Calculated properties

formula & symmetry & system & theory & V/N [Å³ per atom] & experiment \\
\hline
rhombohedral CaSnO$_{3}$ & R3c & - & LDA & 13 & CaSnO3 (Pm-3m): volume = 10.97 Å³/atom (diffraction) \\
orthorhombic TlLiCu$_{2}$Br$_{4}$ & I222 & - & MS-PBEl & 31 & - \\
rhombohedral Ga$_{3}$AlBP$_{5}$ & R3m & -1.5% uniaxial strain along [11-20] & r2SCAN & 18 & - \\
Mo3Ru2Ni & P-6m2 & - & SevenNet-0 (machine-learned potential) & 14 & - \\
rhombohedral Sr$_{2}$IrGa & R3m & - & HSE06 & 33 & - \\
tetragonal Ti$_{2}$MoRu & P4/mmm & - & SevenNet-0 (machine-learned potential) & 15 & - \\
half-Heusler TiPtGe & F-43m & - & rMS-RPBEl & 18 & - \\
tetragonal V$_{4}$WC$_{4}$ & I4/m & - & SG4 & 10 & - \\